{"compound": "β-yttrium pyrosilicate", "space_group": "C2/m", "system": "(001) in-plane biaxial strain of -1%", "method": "GGA-PBEsol", "lowest ω_opt(Γ) (< 0 if imaginary) [cm-1]": 112.6, "average electronic part of the relative permittivity": 3.285, "direction-averaged n(0)": 1.812, "lab value": "unstrained Y2Si2O7 (phase not stated): refractive index = 1.744 (at 589 nm, greatest principal value)"}
{"compound": "BiLaNa2Te4", "space_group": "P2/m", "method": "GGA-PBEsol", "bulk modulus [GPa]": 29}
{"compound": "SnLa2BaO6", "space_group": "R3", "method": "MACE-MPA-0 (machine-learned potential)", "C44 [GPa]": 30.10, "polycrystalline Poisson's ratio ν (Hill average)": 0.340, "longitudinal wave velocity of the polycrystalline aggregate [km/s]": 4.865, "polycrystalline transverse sound velocity [km/s]": 2.397, "Θ_D (elastic) [K]": 308.8}
{"compound": "MgZn7Si4", "space_group": "P-43m", "method": "PET-OMat-S (machine-learned potential)", "ΔE_f [eV per atom]": 0.08}
{"compound": "Hf2NbC2N", "space_group": "I4mm", "system": "on the lattice of Hf2ZrC2N", "method": "HISS+SOC", "calculated E_g [eV]": 0.00}
{"compound": "Sb3Se2", "space_group": "I4/mmm", "method": "LDA", "D(E) averaged from about 0.2 eV below to about 0.2 eV above E_F [states/eV per atom]": 0.590}
{"compound": "RhAsSe", "space_group": "P213", "system": "+0.75% biaxial strain in the (111) plane", "method": "r²SCAN", "calculated E_g [eV]": 1.00}
{"compound": "Na5H4F", "space_group": "C2/m", "method": "r2SCANh", "calculated lowest direct bandgap [eV]": 5.771}
{"compound": "AlNb2B6", "space_group": "P6/mmm", "method": "r2SCAN+rVV10", "calculated E_g [eV]": 0.00}
{"compound": "Ti2SiC", "space_group": "P4/mmm", "system": "uniaxial [100] strain of +1%, laterally clamped", "method": "AM05", "D(E) averaged from about 0.2 eV below to about 0.2 eV above E_F [states/eV per atom]": 0.224, "average v_F [10⁵ m/s]": 3.235}
{"compound": "TiFe2Cr", "space_group": "P4/mmm", "method": "rSCAN", "remark": "doubtful: it includes the strain energy of another functional's geometry", "ΔE_f [eV per atom]": 0.10}
{"compound": "ordered ZnSe0.5Te0.5", "space_group": "Pmn2_1", "method": "GGA-PBEsol", "bulk modulus [GPa]": 57}
{"compound": "MnV2", "space_group": "I4/mmm", "system": "(110) in-plane biaxial strain of -1%", "method": "GGA-PBEsol", "remark": "without LO-TO splitting", "highest Γ-point phonon frequency [cm-1]": 368}
{"compound": "PbPtPO6", "space_group": "P312", "method": "r2SCAN+rVV10", "average volume per atom [Å³/atom]": 11.8}
{"compound": "KHI2", "space_group": "I4/mcm", "system": "(001) in-plane biaxial strain of -1.5%", "method": "PET-OMat-S (machine-learned potential)", "lowest ω_opt(Γ) (< 0 if imaginary) [cm-1]": 32.22}
{"compound": "Hg3STeSe", "space_group": "Cc", "method": "GGA-PBEsol", "polycrystalline transverse sound velocity [km/s]": 1.345, "Θ_D (elastic) [K]": 146.4}
{"compound": "Al2RuW", "space_group": "Amm2", "method": "rev-vdW-DF2", "D(E) averaged from about 0.2 eV below to about 0.2 eV above E_F [states/eV per atom]": 0.739}
{"compound": "ordered Sn1.5Ge0.5C", "space_group": "Imm2", "method": "r²SCAN", "calculated density [g/cm³]": 6.382, "mean distance to the closest neighbouring atom [Å]": 2.267, "length of lattice vector a [Å]": 3.793, "unit-cell parameter b [Å]": 11.47, "cell parameter along the c axis [Å]": 5.415, "mean radius of the first coordination shell around the tin site [Å]": 2.237}
{"compound": "Ba2PCl", "space_group": "R-3m", "method": "PET-OMat-S (machine-learned potential)", "average volume per atom [Å³/atom]": 36.4, "lab value": "volume = 35.15 Å³/atom (diffraction)"}
{"compound": "SnCuAgTi", "space_group": "F-43m", "method": "vdW-DF2", "calculated E_g [eV]": 0.00}
{"compound": "Al2InPAs2", "space_group": "P3m1", "system": "under uniaxial strain of +2% in the [0001] direction", "method": "HSE", "calculated E_g [eV]": 1.54}
{"compound": "LaSr2BaO4", "space_group": "Cm", "method": "AM05", "remark": "doubtful: it includes the strain energy of another functional's geometry", "formation energy referenced to the C2/m phases of Ba3LaO4 and Sr3LaO4 [meV/atom]": 0.858}
{"compound": "Ga3Al2As4Sb", "space_group": "Cm", "method": "PET-MAD-S 1.6 (machine-learned potential)", "Θ_D (elastic) [K]": 322.2}
{"compound": "NiNbSi", "space_group": "P6_3mc", "method": "PET-OMat-S (machine-learned potential)", "remark": "without LO-TO splitting", "highest Γ-point phonon frequency [cm-1]": 363}